Computed values

Rh3Cd2Sb [P-3m1, trigonal] by r2SCAN -> density 11.07 g/cm³, mean distance to the nearest neighbour 2.727 Å, lattice constant a 4.522 Å, lattice constant c 5.552 Å, mean distance from the Cd site to its 14 nearest neighbours 2.954 Å
VTi2SiC4 [P3m1, trigonal] by r2SCAN -> density of states within about 0.2 eV of the Fermi level 0.321 states/eV per atom
HfZn3Ga3 [R-3m, rhombohedral] by PET-MAD-S 1.6 (machine-learned potential) -> lowest optical phonon at the zone centre (negative if imaginary) 25.35 cm⁻¹
ordered GaP0.2As0.8 [I-4m2, tetragonal], +1.6% equibiaxial strain in (001) by GFN1-xTB (tight binding) -> volume 24.1 Å³ per atom
Au2Mn [C2/m, monoclinic] by r2SCAN+rVV10 -> density of states within about 0.4 eV of the Fermi level 0.307 states/eV per atom, spin polarisation near the Fermi level -8.93 %, largest spin moment on one atom 4.173 μB; vs measured: Au2Mn (tetragonal, I4/mmm): ordered moment 3.04 μB (for Mn, 290 K)
Pt2PdAl [Fmmm] by PBEsol -> volume 14.4 Å³ per atom
Lu2TaNbO8 [I-4] by r2SCAN -> volume 11.9 Å³ per atom
Fe2Co3Ge [P-3m1, trigonal] by optB88-vdW -> magnetic moment 1.64 μB per atom
Na2TaBiO6 [R3, rhombohedral], +1.6% equibiaxial strain in (10-10) by DD-r2SCANH -> calculated band gap 3.00 eV
AgIn3As2Se2 [P-4m2, tetragonal] by PET-OMAD-S (machine-learned potential) -> elastic constant C44 26.16 GPa, Poisson's ratio (Hill average) 0.337, longitudinal speed of sound in a polycrystal 3.703 km/s, transverse speed of sound in a polycrystal 1.837 km/s, elastic Debye temperature 202.6 K
3R-molybdenum(IV) selenide, under uniaxial strain of +0.75% in the [11-20] direction by rev-vdW-DF2 (remark: without LO-TO splitting) -> highest zone-center phonon 341 cm⁻¹; vs measured: MoSe2 (2H, P63/mmc): highest zone-centre phonon 353 cm⁻¹ (few layers, film, 2 layers, 300 K, confocal Raman)
YCuTe2 [P-3m1] by r2SCAN -> hole mass (harmonic mean over directions) 0.262 m_e
MgHgC4N4S4 [I-4, tetragonal], constrained to the CdHgC4N4S4 lattice by DD-RSH-CAM -> calculated band gap 5.05 eV
LiNi2P2 [I4/mmm] by PET-OMAD-S (machine-learned potential) (remark: without LO-TO splitting) -> highest zone-center phonon 482 cm⁻¹
diindium selenide (In2Se) [P-3m1, trigonal], constrained to the In2Te lattice by HSE06 -> lowest optical phonon at the zone centre (negative if imaginary) 56.29 cm⁻¹
CaCdAl8O14 [C2, monoclinic], under uniaxial strain of +0.75% in the [010] direction by r2SCAN -> calculated band gap 4.04 eV
CuPbBi [F-43m], at 3 GPa by r2SCAN+SOC -> calculated band gap 0.00 eV
Ir8PdPt [P4/m, tetragonal] by HSE06 -> density of states within about 0.2 eV of the Fermi level 0.824 states/eV per atom
Li2TlBiBr6 [R-3, rhombohedral] by HSE06 (remark: without LO-TO splitting) -> highest zone-center phonon 234 cm⁻¹
KLaTe2 [R3m, rhombohedral] by WC -> volume 38.4 Å³ per atom; vs measured: KLaTe2 (R-3m): volume 38.36 Å³/atom (diffraction)
TiTaPd2Si2 [Amm2, orthorhombic] by PBEsol -> bulk modulus 170 GPa
Ta4Ni3 [P6/mmm, hexagonal] by r2SCAN -> density of states within about 0.2 eV of the Fermi level 0.840 states/eV per atom
Ba2La4SO7 [R3m, rhombohedral], +1.5% equibiaxial strain in (0001) by GAM -> volume 22.7 Å³ per atom
InAl3P2Sb2 [Cm, monoclinic], +2.25% shear, axes [010] and [001] by r2SCAN -> energy relative to the unstrained cell 1.442 meV/atom, shear stress 0.791 GPa